First-principles data

InGaSSe in Pmn21, No. 31, biaxially strained by +2% in the (001) plane, cell otherwise fixed
functional: GLLB-SC
remark: doubtful
me*: 0.46 m_e

ScInPbCl6 in P312, No. 149, uniaxial strain ∥ [0001]: +1.5%
functional: PBEsol
volume: 30.9 Å³ per atom

SrLaAgSe3 in C2/m, No. 12, biaxially strained by -1.5% in the (010) plane
functional: PBEsol
strain energy: 3.092 meV per atom
avg. in-plane stress (+ = tension): -1.215 GPa

Ti3Co3Al2 in R32
functional: MACE-MPA-0 (machine-learned potential)
ΔHf: -0.40 eV/atom

W4C3 in R-3m, No. 166
functional: MACE-MPA-0 (machine-learned potential)
volume: 11.2 Å³ per atom

MoB in I41/amd, +3% uniaxial strain along [001]
functional: PBEsol
volume: 10.3 Å³ per atom
observed: unstrained MoB (I41/amd): volume 10.23 Å³/atom (diffraction)

NaHgS in C2/m
functional: PET-MAD-S 1.6 (machine-learned potential)
volume: 26.7 Å³ per atom

Mn2PtPd in Pmmm, No. 47
functional: PBEsol
remark: not the ground state; doubtful
ΔHf: -0.17 eV/atom

KNa2Ag3O6 in C2/m, No. 12
functional: PBEsol
me*: 0.61 m_e

AuIn2SnBi in P3m1, No. 156, biaxially strained by +3% in the (0001) plane
functional: SCAN+rVV10
volume: 27.2 Å³ per atom

SiCl4 in I-43m, No. 217, under 1.5 GPa
functional: LDA
onset energy of strong light absorption (abs. coeff. 10/μm): 6.033 eV
optical reflectance for 589 nm light: 7.850 %
refractive index at 589 nm: 1.778
Im(ñ) at 589 nm: 0.000
refractive index at 193 nm: 2.376
Im(ñ) at 193 nm: 0.286

Pu2Rh2In in P4/mbm, No. 127
functional: LDA
magnetic moment per atom: 1.93 μ_B/atom